DFT results

formula & space group & case & functional & remark & result & experimental value \\
\hline
Mg$_{3}$Cd$_{2}$HgTe$_{6}$ & P3m1 & - & RS-DDH & - & theoretical widest band gap in the vicinity of the Fermi level 1.449 eV; theoretical energy gap between occupied and unoccupied states 1.449 eV & - \\
(001) cadmium(II) selenide surface & P4$_{2}$/mnm & 10.8 Å thick film & PBEsol & - & ionization potential (IP) 5.61 eV & CdSe (P63mc): ionisation energy 6.6 eV (photoemission threshold) \\
c-trizirconium tetranitride & - & $\mathrm{Rh_{Zr}}$, 8.33% Rh-doped & PBEsol+DMFT & - & largest screened d-shell local moment in the paramagnetic phase 0.123 Bohr magnetons; max. d-shell μ$_{inst}$ 1.259 Bohr magnetons & - \\
(11-20) cobalt monoaluminide surface & P3m1 & 6.7 Å thick film & HSE03 & - & magnetic moment 0.88 μB/atom & - \\
Sc$_{2}$PtPd & - & slab model of the (110) surface, ca. 9 Å thick & mBEEF & - & work function φ 3.71 eV & - \\
HfSn2PtSe8 & Cm & - & r2SCAN+D3(BJ) & - & atomic volume 25.1 Å3/atom & - \\
Ge$_{5}$Si$_{7}$ & P2 & neutral $\mathrm{V_{Si}}$ (site 3 of 5), 48-atom supercell, Ge-rich conditions & SevenNet-l3i5 (machine-learned potential) & - & formation energy 1.93 eV & - \\
SnBi$_{4}$S$_{7}$ & Cm & - & PBEsol & - & ΔH$_{f}$ -0.38 eV atom⁻¹ & - \\
TaSn$_{3}$S$_{8}$ & P-3m1 & $\mathrm{As_{S}}$ (site 4 of 4), substitution level 1/24 & r²SCAN & doubtful: it includes the strain energy of another functional's geometry & substitution energy 2.16 eV & - \\
(101) YbPb surface & P4/mmm & 8.3 Å thick film & PBEsol & - & theoretical E$_{g}$ 0.00 eV & - \\
Ti5Co4Cu & P4/mmm & - & PBEsol & - & minimum optical phonon frequency ω$_{min}$ at the Γ point (imaginary modes negative) 60.65 cm^-1 & - \\
ZrS3 & P21/m & sheet, 1 layer & rVV10 & - & ionization potential (IP) 6.15 eV & - \\